DFT results

rhombohedral RbBiS2 (R-3m, rhombohedral); r²SCAN+rVV10; density ρ 5.26 g/cm3; formation energy with respect to competing phases -54 meV/atom; E_coh per atom 3.30 eV per atom
monoclinic BaMn(PO4)F2 (P21/c, monoclinic), (011) face; r²SCAN+U (remark: may be polar); surface formation energy 0.84 J/m2
hexagonal tantalum disilicide, (11-21) face; the study of adsorption in BEEF-vdW (on RPBE's structures); standard deviation of the oxygen adsorption energy over the BEEF-vdW ensemble 0.37 eV
tetragonal Sr6Cu3N5 (P42mc, tetragonal); r²SCAN; V/N 19.5 A^3/atom [observed: volume 19.63 Å³/atom (diffraction)]
monoclinic BiScO4 (P2/c, monoclinic), (101) face; HSE06, as a correction to r²SCAN+rVV10 (remark: about 1.3 eV less on a face of like energy); ionization potential from the HSE06 hybrid functional 8.01 eV; HSE06 electron affinity 5.38 eV
rhombohedral Mo3N2 (R-3m, rhombohedral), dilute limit of Au doping; r²SCAN; E_sol(Au) 1.83 eV; solution energy of Au referenced to its chemical potential at saturation 1.83 eV; relaxation volume of the Au solute 2.4 Å^3
monoclinic niobium(III) oxide (C2/c, monoclinic), (310) face; r²SCAN; surface formation energy 1.81 J/m2
tetragonal MgZrN2 (I41/amd, tetragonal); a search for surface states (r²SCAN) (remark: may differ on a face or cut of like energy); theoretical in-gap extent of unoccupied surface states below the bulk CBM 0.00 eV; theoretical extension of filled surface states into the gap from the valence band edge 0.37 eV; theoretical part of the energy gap Eg taken up by surface states 0.37 eV
triclinic Cr7TiO12 (P1, triclinic), (110) face; RPBE; energy of adsorption of H2O (GGA-RPBE) -0.75 eV
tetragonal CuMg2InSe4 (I-42m, tetragonal); HSE; theoretical Eg 1.86 eV
orthorhombic BaHgS2 (Pmc21, orthorhombic); HSE; theoretical Eg 1.97 eV
tetragonal ZrFe2Si2 (I4/mmm, tetragonal), He in an interstitial position (He_i); r²SCAN; He–host binding energy for a single guest atom -3.70 eV; partial atomic volume of a single added He atom 9.1 Å^3; Δμ_tot of the cell upon incorporation of a single He atom 0.76 μ_B
orthorhombic Y2InGaGe (Pmc21, orthorhombic), (013) face; r²SCAN; surface formation energy 1.12 J/m2
perovskite CaMoO3, (121) face; r²SCAN+U+rVV10; surface formation energy 1.56 J/m2
Mn3Al10 (P63/mmc), (0001) surface; r²SCAN; surface formation energy 1.41 J/m2
cubic Sc6Ir7Ga16 (Fm-3m, cubic); r²SCAN; ΔEf -0.70 eV per atom